First-principles data

At the LDA+SOC level, PbGeTe4 [#97] (remark: doubtful: it includes the strain energy of another functional's geometry) shows an E_f of 0.01 eV atom⁻¹.
At the r2SCAN level, Hg4ZnSe2Te3 [R3m] shows a lattice parameter a of 4.467 Å, a unit cell dimension c of 55.02 Å, a density ρ of 7.381 g/cm^3, an average distance from each atom to its closest neighbor of 2.715 Å, a minimum distance from Hg to its nearest neighbors of 2.654 Å and a maximum first-shell Hg–neighbour separation r_max of 2.807 Å.
According to HSE12s, Ni2ZrSi2 [#139] ((110) plane strained biaxially by -0.75%) has a V/N of 13.3 A^3/atom. As measured, unstrained Ni2ZrSi2 (I4/mmm) has a volume of 13.61 Å³/atom (diffraction).
According to MS-PBEl, A15 V3Si [Pm-3n] (-1% uniaxial strain along [110]) has a V/N of 12.9 A^3/atom. Experiment gives unstrained V3Si (Pm-3n) a volume of 13.03 Å³/atom (diffraction).
According to HSE06, rock-salt niobium carbide [#225] (under biaxial strain of +2% in the (110) plane, other dimensions fixed) has an electronic density of states near the Fermi level (within about 0.2 eV) of 0.308 states/eV per atom, a mean Fermi velocity ⟨vF⟩ of 9.663 10⁵ m/s, an E_strained − E_unstrained of 20.38 meV/atom and an average of the two in-plane principal stresses (tension taken as positive) of 14.33 GPa.
According to PBEsol, chalcopyrite silver indium selenide has a frequency of the lowest Γ-point optical mode (negative values denote imaginary frequencies) of 26.08 1/cm.
According to r2SCAN, iron(II) oxide [#63] (remark: doubtful: the run may have ended in a false, metastable or unconverged electronic or spin state) has an electronic density of states near the Fermi level (within about 0.4 eV) of 0.642 states/eV per atom.
According to LAK, SnAuAgO2 [#15] has an orientationally averaged effective hole mass (harmonic average) of 0.491 m₀.
According to WC, ZnScCd2 [#216] has an electronic density of states near the Fermi level (within about 0.2 eV) of 0.377 states/eV per atom and a mean Fermi velocity ⟨vF⟩ of 6.782 10⁵ m/s.
At the PET-OMAD-S (machine-learned potential) level, AuSrSi3 [#107] shows an E_f of -0.45 eV atom⁻¹.
At the r2SCAN level, CuRh2W [#139] shows an electronic density of states near the Fermi level (within about 0.2 eV) of 0.420 states/eV per atom, a mean Fermi velocity ⟨vF⟩ of 5.859 10⁵ m/s, a ħω_p (directional average) of 5.488 eV, a basal-plane Drude plasma energy ħω_p of 4.948 eV, an intraband plasma frequency ωp (E ∥ c) of 6.432 eV and an orientation-averaged ρλ product of 10.30 10⁻¹⁶ Ω m².
At the HISS level, Ca4PSbBr2 [#10] shows a calculated band-gap energy of 1.81 eV.